First-principles data

crystal & symmetry & system & functional & remark & result & experiment \\
\hline
AgNbO3 & P4/mbm & - & PBEsol & - & ρ 6.938 g/cc; nearest-neighbor distance averaged over all atoms 2.082 angstrom; unit cell dimension a 5.494 angstrom; lattice parameter c 3.945 angstrom; closest interatomic contact involving silver 2.485 angstrom & a = 5.582, c = 3.959 Å (tetragonal P4/mbm, 733 K); AgNbO3 (perovskite type): density 6.782 g/cm³ (X-ray cell volume) \\
hexagonal SnC & No. 187 & - & LDA & - & average volume per atom 17.8 Å3/atom & - \\
MgBe2P2 & P-3m1 & -2.4% uniaxial strain along [11-20], other dimensions held & LDA & without LO-TO splitting & highest phonon wavenumber at q = 0 (without LO–TO splitting) 560 cm⁻¹ & - \\
BaLiAgGeSe4 & I-4 & +3% uniaxial strain along [001] & PBEsol & - & energy relative to the unstrained structure 1.916 meV per atom; stress along the uniaxial loading direction (positive for tension) 0.780 GPa & - \\
alpha-quartz SiO$_2$ & No. 154 & (0001) in-plane biaxial strain of -4.5% & PBEsol & - & average volume per atom 11.9 Å3/atom & unstrained SiO2 (P3121): volume 12.58 Å³/atom (diffraction) \\
hexagonal Hf$_2$NiZn$_3$ & No. 194 & - & PBE & - & average volume per atom 16.2 Å3/atom & - \\
FeVO4 & Cmcm & - & PBE+U & - & maximum site-projected spin moment 4.310 μB & FeVO4 (P-1): ordered moment 4.51 μB (for Fe, the largest of three sites, along the ellipse's major axis, at 2 K, by neutron diffraction) \\
MoWS4 & - & sheet, +4.5% uniaxial strain in its plane, at right angles to a shortest lattice vector & RPBE & - & CBM depth below vacuum 4.35 eV & - \\
Li2InAs & P63/mmc & at 2 GPa & PBEsol & - & mean density of states in a window of roughly ±0.2 eV centred on E$_F$ 0.393 states/eV per atom & - \\
MgSn2CoO4 & Pm & - & optB88-vdW & - & calculated band gap 0.00 eV & - \\
NbBPb2 & R3m & - & PBEsol & - & mean density of states in a window of roughly ±0.2 eV centred on E$_F$ 0.514 states/eV per atom; Fermi velocity averaged over the Fermi surface 4.776 10⁵ m/s & - \\
orthorhombic Li$_3$PS$_2$Se$_2$ & No. 42 & uniaxial strain ε = -4.5% along [001] & HSE06@PBE & - & calculated min. direct gap 2.563 eV & - \\
trigonal Cd$_2$AsCl & No. 156 & uniaxial strain ε = -2% along [0001] & PBEsol & - & energy relative to the unstrained structure 1.229 meV per atom; stress along the uniaxial loading direction (positive for tension) -0.490 GPa & - \\
orthorhombic InGaSTe & No. 31 & uniaxial strain ε = +1.5% along [100] & PBEsol & - & average volume per atom 25.1 Å3/atom & - \\
SrAl2TiO6 & P4/mmm & - & MACE-MPA-0 (machine-learned potential) & - & ΔH$_f$ -2.75 eV/atom & - \\
MgZnSe2 & Pmn21 & - & HSE06@PBE & - & calculated band gap 2.90 eV & - \\